Calculated properties

W₂C (tungsten semicarbide) (Pbcn, #60) (ε_[001] = +1.6%, uniaxial) was studied in r2SCAN, where its mean density of states in a window of roughly ±0.4 eV centred on EF equals 0.450 states/eV per atom, its energy relative to the unstrained structure equals 3.954 meV per atom and its tension-positive uniaxial stress equals 6.424 GPa. Within GFN1-xTB (tight binding), Mo₃ReS₈ (Pmm2, #25) (remark: doubtful: it relaxed to a cell whose proportions differ from the given one's by over 8%) is found to have a mean density of states in a window of roughly ±0.4 eV centred on EF of 0.228 states/eV per atom. HfTaV₄N₆ (P3m1, #156) (under biaxial strain of -0.8% in the (101̄0) plane) was studied in revPBE, where its mean density of states in a window of roughly ±0.4 eV centred on EF equals 0.712 states/eV per atom. Within PBEsol, PbSiCSn (Cm, #8) is found to have a mean density of states in a window of roughly ±0.4 eV centred on EF of 0.336 states/eV per atom. Within PBEsol, HfMoC (Pnma) is found to have a mean density of states in a window of roughly ±0.4 eV centred on EF of 0.515 states/eV per atom. Within PBE+D3(BJ), LiZr₄N₄Cl₄ (R3̄m, #166) (under biaxial strain of +0.75% in the (0001) plane) is found to have a mean density of states in a window of roughly ±0.4 eV centred on EF of 0.151 states/eV per atom, an energy relative to the unstrained structure of 1.342 meV per atom and an average in-plane stress (tensile positive) of 1.853 GPa. Within WC, TaNbRu2 (P4mm) (at 4 GPa) (remark: doubtful: the average over energy may be far from the value at the Fermi level itself, and can even change the other way) is found to have a mean density of states in a window of roughly ±0.4 eV centred on EF of 0.857 states/eV per atom. Within PBE, PbSi₅C₃Ge₃ (P3m1, #156) (ε_[11̄00] = +0.75%, uniaxial) is found to have a mean density of states in a window of roughly ±0.4 eV centred on EF of 0.103 states/eV per atom. ordered Cd₀.₇₅Hg₀.₂₅O (Pm3̄m, #221) was studied in r2SCAN, where its mean density of states in a window of roughly ±0.4 eV centred on EF equals 0.074 states/eV per atom. InGa₂Sb₃As₂P₄ (P1, #1) (same cell size and shape as InGa₂Al₃As₂P₄) was studied in PBEsol, where its mean density of states in a window of roughly ±0.4 eV centred on EF equals 0.382 states/eV per atom. Within PBE, CrTaNbC₃ (Amm2, #38) (in the ferromagnetic phase) (remark: doubtful) is found to have a mean density of states in a window of roughly ±0.4 eV centred on EF of 0.373 states/eV per atom and a spin polarization around the Fermi energy of 18.63 %. Mn₂FeO₃ (P3̄m1, #164) was studied in revPBE, where its mean density of states in a window of roughly ±0.4 eV centred on EF equals 0.367 states/eV per atom and its maximum site-projected spin moment equals 4.330 μ_B. Within PBEsol, Ruddlesden–Popper bilayer strontium ruthenate (I4/mmm, #139) (ε_[110] = -1.5%, uniaxial) is found to have a mean density of states in a window of roughly ±0.4 eV centred on EF of 0.559 states/eV per atom, a spin polarization around the Fermi energy of -0.13 % and a tension-positive uniaxial stress of -0.524 GPa. Within PBE+D3(BJ), Pt4SSe4Te3 (Cm) (+2.4% biaxial strain in the (001) plane) is found to have a mean density of states in a window of roughly ±0.4 eV centred on EF of 0.321 states/eV per atom, an energy relative to the unstrained structure of 9.884 meV per atom and an average in-plane stress (tensile positive) of 2.990 GPa. Within LAK, Ga4C (R-3m) is found to have a mean density of states in a window of roughly ±0.4 eV centred on EF of 0.178 states/eV per atom. Within LAK, CoS2 (Pa-3) is found to have a mean density of states in a window of roughly ±0.4 eV centred on EF of 0.324 states/eV per atom, a spin polarization around the Fermi energy of 99.99 % and a maximum site-projected spin moment of 1.104 μ_B. Measurements on it find an ordered moment of 0.9 μB (pyrite, for Co, 2 K).